SnCdCu2O4 (space group #12), -1% biaxial strain parallel to (001) | DFT (PBEsol) | atomic volume: 14 A^3/atom
MoTa (space group #166) | PET-OMat-S (machine-learned potential) | atomic volume: 17 A^3/atom
AlInGaScO6 (space group #8), +0.8% uniaxial strain parallel to [010] | DFT (PBEsol) | atomic volume: 12 A^3/atom
Ag3Cu2Au3 (space group #115), +3% biaxial strain parallel to (001) | EAM (force field) | atomic volume: 16 A^3/atom
MgBaS2 (space group #166) | HSE06@PBE | calculated minimum vertical band gap: 3.561 eV
ZrSi2O6 (space group #21), (001) in-plane biaxial strain of +4.5%, no out-of-plane cell relaxation | PBE0@PBE | calculated band gap Eg: 7.2 eV
rutile TiO2 (space group #136) | DFT (LDA) | calculated minimum vertical band gap: 1.807 eV [expt.: smallest direct gap = 3.2 eV (rutile)]
SnNi4Hf (space group #216) | PET-OMat-S (machine-learned potential) | atomic volume: 14 A^3/atom
ZnMnOTe (space group #156), +1% biaxial strain parallel to (0001) | DFT (PBE) | atomic volume: 21 A^3/atom
Ge4SSe3 (space group #4) | rev-vdW-DF2 | formation energy per atom: -0.3 eV per atom
TiSnBa2O6 (space group #38), +1.5% uniaxial strain parallel to [001] | DFT (r2SCAN) (remark: doubtful) | hole effective mass mh* harmonically averaged over directions: 1.186 mₑ
Ge4Se3Te (space group Pm), -3.6% biaxial strain in the (001) plane, other dimensions held | r2SCAN+rVV10 | ⟨dNN⟩: 2.559 Å | minimum first-shell distance around Te: 2.683 Å | largest Te–ligand distance in the first coordination shell: 2.789 Å
NbGaO4 (space group #12), -0.75% biaxial strain parallel to (010) | DFT (PBEsol) | atomic volume: 12 A^3/atom [expt.: unstrained NbGaO4 (C2): volume = 12.59 Å³/atom (diffraction)]
ScLaGe (space group #139) | PET-OMAD-S (machine-learned potential) | formation energy per atom: -0.7 eV per atom
PtTiSe2Te2 (space group #156), (0001) in-plane biaxial strain of +1.5%, no out-of-plane cell relaxation | DFT (LDA) (remark: doubtful: the average over energy may be far from the value at the Fermi level itself, and can even change the other way) | D(E) averaged from about 0.4 eV below to about 0.4 eV above EF: 0.422 states/eV per atom
AlP (space group P-6m2) | WC (remark: doubtful: it includes the strain energy of another functional's geometry) | energy difference ΔE with respect to the wurtzite phase: 434.9 meV atom⁻¹
W2ZnCdO8 (space group #3), under +1.5% shear between [001] and [010] | MACE-MPA-0 (machine-learned potential) | elastic strain energy: 0.498 meV atom⁻¹ | shear stress: 0.855 GPa
ZrSnPb2O6 (space group #123) | rSCAN (remark: doubtful: it includes the strain energy of another functional's geometry) | formation energy per atom: -2.2 eV per atom
TaCs2PAs (space group #71) | DFT (r2SCAN) (remark: doubtful: it includes the strain energy of another functional's geometry) | formation energy per atom: -0.1 eV per atom
TiSiO4 (space group #216) | GW (G₀W₀@PBEsol) | calculated band gap Eg: 7.2 eV
W2GeSi (space group #187) | DFT (r2SCAN) | softest optical mode frequency at q = 0 (negative if unstable): 148.0 cm^-1
L12 InPt3 (space group #221) | DFT (r2SCAN) | electronic density of states at the Fermi level N(EF): 0.774 states/eV per atom | average band velocity magnitude at EF: 4.033 10⁵ m/s
CoIrGeSi (space group #4), (001) in-plane biaxial strain of +3%, no out-of-plane cell relaxation | DFT (PBE) | calculated band gap Eg: 0.0 eV
BaO2 (space group #225) | DFT (LDA) (remark: doubtful: it includes the strain energy of another functional's geometry) | ΔE relative to I4/mmm: 911.2 meV atom⁻¹